First-principles data

Formula & Symmetry & Case & Theory & Remark & Result & experimental value \\
\hline
CaF2-type CoSi$_2$ & - & +1.6% equibiaxial strain in (001), other strain components zero & DFT (r2SCAN) & without LO-TO splitting & highest zone-center phonon frequency 329 cm-1 & - \\
mullite-type Al$_4$Bi$_2$O$_9$ & - & (001)-plane biaxial strain: -0.75% & DFT-PBEsol & - & lattice constant a 7.634 Å; lattice constant b 8.090 Å; lattice constant c 5.732 Å; density 6.284 g/cm³; mean distance to the nearest neighbour 1.857 Å; shortest distance from O to its first shell of neighbours 1.743 Å & Al4Bi2O9 (Pbam): a = 7.725, b = 8.116, c = 5.698 Å (300 K, diffraction, on the paper's own axes); unstrained Al4Bi2O9 (Pbam): density = 6.12 g/cm³ \\
AlBN2 & Imm2 & +1.6% uniaxial strain along [010], other dimensions held & r2SCAN+D3(BJ) & - & mean distance to the nearest neighbour 1.623 Å; shortest distance from N to its first shell of neighbours 1.472 Å; longest distance from N to its first shell of neighbours 1.852 Å & - \\
Cu3Pt & Pm-3m & - & DFT-PBE & - & bulk modulus 165 GPa & - \\
PVO$_4$ & No. 88 & - & PBE+U & doubtful & mean electron effective mass 3.57 m_e & - \\
Li2ZrF6 & P-31m & +0.5% biaxial strain in the (0001) plane & DFT (LDA) & - & computed smallest direct gap 6.822 eV & - \\
GaInS$_2$ & No. 123 & - & r2SCAN+D3(BJ) & doubtful & mean Fermi velocity 8.674 10⁵ m/s & - \\
Al$_6$AgAuLa$_2$ & No. 99 & under uniaxial strain of +1% in the [010] direction & DFT-PBEsol & - & lattice constant a 4.358 Å; lattice constant c 10.90 Å; density 5.974 g/cm³; mean distance to the nearest neighbour 2.669 Å; shortest distance from Al to its first shell of neighbours 2.489 Å; longest distance from Al to its first shell of neighbours 2.707 Å & - \\
Mo$_5$Ti$_3$N$_8$ & No. 25 & - & r2SCAN+rVV10 & - & density of states within about 0.4 eV of the Fermi level 0.304 states/eV per atom & - \\
Ni$_2$Ta$_3$Si & No. 227 & - & DFT-PBEsol & - & volume 14.1 Å³/atom & - \\
Cd$_2$AsI & - & two-dimensional structure & DFT (LDA) & - & lowest optical phonon at the zone centre (negative if imaginary) 33.18 cm⁻¹ & - \\
Pb$_4$C$_3$Ge & No. 215 & - & PBE+D3(BJ) & - & volume 22.4 Å³/atom & - \\
SnInCu$_6$ & No. 123 & (001)-plane biaxial strain: +0.5% & PET-OMAD-S (machine-learned potential) & - & volume 13.8 Å³/atom & - \\
Sn$_2$Ge$_5$Pb & No. 156 & - & DFT (LDA) & - & volume 27.6 Å³/atom & - \\
Cd$_2$MgSeTe$_2$ & No. 8 & under uniaxial strain of -1.5% in the [010] direction & DFT-PBEsol & doubtful & mean electronic relative permittivity 7.302; long-wavelength refractive index (mean over directions) 2.702 & - \\
BaZnGeSb2 & P-6m2 & - & DFT (r2SCAN) & - & volume 34.0 Å³/atom & - \\